A (010) film of FeCo2B (about 10 Å thick) was studied in r2SCAN meta-GGA, where its WF equals 4.00 eV. A Li substitutional on Ga (site 1 of 3) in Sr2Ir3PtGa4 (P-4m2, #115) (sublattice concentration 1/16) was studied in HSE06 hybrid DFT, where its near-Fermi-level density of states (DOS, window half-width ≈ 0.4 eV) equals 0.288 states/eV per atom. FeCu2Ga3 (P4/mmm, #123) was studied in HSE06 hybrid DFT, where its theoretical energy band gap equals 0.00 eV. Within HSE06 hybrid DFT, La3Pd2Au3 (Cmcm, #63) is found to have a near-Fermi-level density of states (DOS, window half-width ≈ 0.4 eV) of 0.448 states/eV per atom. Within r2SCAN meta-GGA, WSTe (F-43m, #216) is found to have a lattice parameter along the a axis of 10.29 Å, a ρ_calc of 8.385 g cm⁻³, an avg. NN distance r_NN of 2.529 Å and a shortest nearest-neighbor distance of 2.368 Å. Within v2-sregTM, MgSc2Ir (110) (Fm-3m, #225) (film 4.7 angstroms in thickness) is found to have a WF of 3.72 eV. Within CAM-B3LYP, C substituting for N (site 2 of 3) in Ga2AlN3 (Cc) (1 in 24) (remark: doubtful) is found to have a theoretical widest band gap in the vicinity of the Fermi level of 4.094 eV. When Ga2AlN3 (alloy, P63mc) is measured, the band gap is 4.09 eV (film, photoluminescence peak). Within EV93, a Bi substitutional on Te in Sr2OTe (P4/nmm, #129) (sublattice concentration 1/8) (remark: doubtful: differences from other cells or methods may come from unequal k-meshes, smearings or other settings) is found to have a maximum spin magnetic moment on a single atom of 0.322 Bohr magnetons.